Compound	Symmetry	Case	Method	Remark	Result	measured
PtRh₂Zn	Cmmm	-	DFT (r2SCAN)	-	density of states within about 0.2 eV of the Fermi level 0.836 states/eV per atom; mean Fermi velocity 4.710 10⁵ m/s; shear modulus (Hill average) 96.25 GPa; Young's modulus (Hill average) 254.1 GPa; Poisson's ratio (Hill average) 0.320; longitudinal speed of sound in a polycrystal 5.135 km/s	-
PbB₂SO₂F₂	Cm	-	optB86b-vdW	-	mean electron effective mass 0.54 m_e	-
LaTiAs	P4/nmm	-	PET-MAD-S 1.6 (machine-learned potential)	-	elastic constant C44 35.78 GPa; Poisson's ratio (Hill average) 0.275; longitudinal speed of sound in a polycrystal 4.037 km/s; transverse speed of sound in a polycrystal 2.249 km/s; elastic Debye temperature 263.1 K	-
In₂S	C2/m	-	DFT (r2SCAN)	-	density of states within about 0.2 eV of the Fermi level 0.207 states/eV per atom	-
Sr₃CdS₄	Pm3̄m	-	DD-RSH-CAM	-	calculated band gap 1.19 eV	-
CsSnGaF₆	P1	uniaxial [001] strain of -3.6%	hybrid DFT (HSE06)	doubtful: this method may have relaxed the cell to another structure than the given one	calculated band gap 5.59 eV	-
Pb₄CdS₃Se₂	I4mm	+2.25% biaxial strain parallel to (110)	hybrid DFT (HSE06)	-	calculated band gap 0.89 eV	-
BaLaNO	R3m	+1% biaxial strain parallel to (101̄0)	MACE-MPA-0 (machine-learned potential)	without LO-TO splitting	highest zone-center phonon frequency 407 cm-1	-
Al5As3Sb2	I-4m2	-	DFT (r2SCAN)	without LO-TO splitting	highest zone-center phonon frequency 370 cm-1	-
ZnPdCuSn	I4̄m2	-	MACE-MPA-0 (machine-learned potential)	-	lowest optical phonon at the zone centre (negative if imaginary) 82.65 cm⁻¹	-
ordered In₀.₅Ga₀.₅P	P4̄m2	2/2 SL	PET-OMAD-S (machine-learned potential)	-	volume 22.7 Å³/atom	-
SrMg₅	P6/mmm	-	vdW-DF2	-	formation energy -0.06 eV/atom	-
PdPtAg₂	F222	-	DFT (r2SCAN)	-	density of states within about 0.4 eV of the Fermi level 0.666 states/eV per atom; highest zone-centre vibration of the computed cell 195.9 cm⁻¹; energy of mixing from PdAg and PtAg in the I41/amd structure 0.193 meV/atom	-
Zr3N2	R-3m	-	PET-MAD-S 1.6 (machine-learned potential)	without LO-TO splitting	highest zone-center phonon frequency 454 cm-1	-
VCrIr3Co3	P-6m2	-	LAK	doubtful	calculated band gap 0.00 eV	-
KTiF₂Cl₂	P4/mmm	-	PET-OMat-S (machine-learned potential)	-	volume 21.7 Å³/atom	-
CaPb₄S₅	Immm	-	DFT-PBEsol	-	volume 25.1 Å³/atom	-
MgBe₂P₂	P3̄m1	-	B1WC	-	volume 14.0 Å³/atom	-
ZrRhNiCu	Pmmm	-	DFT (LDA)	-	density of states within about 0.2 eV of the Fermi level 0.293 states/eV per atom; mean Fermi velocity 3.113 10⁵ m/s	-
BaMnSn	P4/nmm	-	M06-SX	-	calculated band gap 0.19 eV	-
MgSe	P42/mnm	-	hybrid DFT (HSE06)	-	calculated smallest direct gap 3.605 eV	MgSe (zinc blende, F-43m): band gap 4.05 eV (300 K)
CaVZnF₆	P312	-	DFT-PBEsol	-	elastic constant C44 38.34 GPa; largest spin moment on one atom 2.356 μB; Poisson's ratio (Hill average) 0.352; longitudinal speed of sound in a polycrystal 5.470 km/s; transverse speed of sound in a polycrystal 2.611 km/s; elastic Debye temperature 370.6 K	-
Mg₅TiGa₂	C222	-	hybrid DFT (HSE06)	-	formation energy -0.05 eV/atom	-
TiSi₅Mo₂Ru₄	I4/mmm	-	DFT (r2SCAN)	-	lattice constant a 4.176 Å; lattice constant c 18.07 Å; density 8.271 g/cm³; mean distance to the nearest neighbour 2.546 Å	-
ordered IrGa₀.₅Al₀.₅	P4/mmm	-	hybrid DFT (HSE06)	-	calculated band gap 0.00 eV	-
Cd₃Pt₂Au	P4/mmm	-	DFT (r2SCAN)	-	density of states within about 0.4 eV of the Fermi level 0.264 states/eV per atom; highest zone-centre vibration of the computed cell 170.0 cm⁻¹	-
LiZrRuAs	F4̄3m	-	PBEsol+DMFT	-	largest lasting moment of a d shell in the paramagnet 0.041 μB; largest instantaneous moment of a d shell 1.446 μB	-
Cd3Al3SbAs2Se3	Cm	-	DFT-PBEsol	-	hole mass (harmonic mean over directions) 0.187 m_e; shear modulus (Hill average) 24.75 GPa; Young's modulus (Hill average) 65.01 GPa; highest zone-centre vibration of the computed cell 339.0 cm⁻¹; energy of mixing from CdAlAsSe and CdAlSbSe in the R3m structure -0.390 meV/atom; Poisson's ratio (Hill average) 0.313	-
Ti₂V	Cmcm	-	hybrid DFT (HSE06)	-	calculated band gap 0.00 eV	-
NiAs-type CrTe	P63/mmc	-	DFT (LDA)	-	volume 19.6 Å³/atom	volume 21.31 Å³/atom (diffraction)
RbPt₂Se₃	R3̄m	-	AK13	-	calculated smallest direct gap 1.542 eV	-
GaBN2	Cm	-	DFT-PBEsol	-	bulk modulus 257 GPa	-